Calculated properties

When tetragonal Mn2Ga5 in P4/mbm is calculated with r²SCAN, the N(E) within ~0.4 eV of E_F is 0.368 states/eV per atom, the spin polarization near E_F is 9.79 % and the largest on-site spin moment is 2.943 μ_B. Experiment gives it an ordered moment of 1.777 μB (for Mn, neutron diffraction). We ran PET-MAD-S 1.6 (machine-learned potential) on Pb2SiGe2 in Cm (-1% uniaxial strain along [100]) and found that its average volume per atom is 28.8 Å³ per atom. We ran AM05 on BiF3 in P63/mmc and found that its hole eff. mass (directional harmonic avg.) is 1.695 mₑ and its median energy of optical transitions is 7.475 eV. We ran evGW@r2SCAN on orthorhombic CsAuHgO2 in Cmme and found that its theoretical direct band gap is 2.723 eV. We ran SG4 on orthorhombic Li2CdSiSe2Te2 in Fmm2 and found that its formation energy from the elements is -0.58 eV/atom. We ran SevenNet-0 (machine-learned potential) on Ir2Ta in Pnma and found that its incompressibility is 287 GPa. When monoclinic Y6As2Sb3Bi in C2/m is calculated with BEEF-vdW, the theoretical band gap is 0.00 eV. We ran GGA-PBEsol on hexagonal lithium metaaluminate in P63/mmc and found that its average volume per atom is 9.8 Å³ per atom. Measurements on LiAlO2 (P41212) find a volume of 10.43 Å³/atom (345 K, diffraction). We ran MACE-MPA-0 (machine-learned potential) on tetragonal Au9AlSn2 in P4/mmm and found that its formation energy from the elements is -0.08 eV/atom. We ran Stillinger-Weber (force field) on monoclinic ordered ZnS0.5Se0.5 in Cm and found that its relative energy E_rel (reference: Pm ordering) is -0.692 meV/atom. When roquesite (copper indium disulfide) (uniaxial strain ε = +1% along [100]) is calculated with PET-MAD-S 1.6 (machine-learned potential), the average volume per atom is 21.3 Å³ per atom. As measured, unstrained CuInS2 (I-42d) has a volume of 21.22 Å³/atom (diffraction). We ran r²SCAN on monoclinic Ca2CoZnO6 in C2/m and found that its magnetic moment per atom is 0.30 μB per atom. When CsRb2BiO4 in I-42m is calculated with GGA-PBEsol (remark: doubtful), the hole eff. mass (directional harmonic avg.) is 3.732 mₑ. We ran LDA on orthorhombic MnAg5 in Cmmm (remark: doubtful: it includes the strain energy of another functional's geometry) and found that its formation energy from the elements is 0.23 eV/atom. We ran MS0 on rhombohedral CuNiO2 in R-3m (at the lattice parameters of CuFeO2) (remark: doubtful: a control may not isolate what it is meant to, or may not be quite as described) and found that its magnetic moment per atom is 0.25 μB per atom. We ran rev-vdW-DF2 on rhombohedral carbon dioxide in R-3c (remark: doubtful) and found that its hole eff. mass (directional harmonic avg.) is 4.705 mₑ.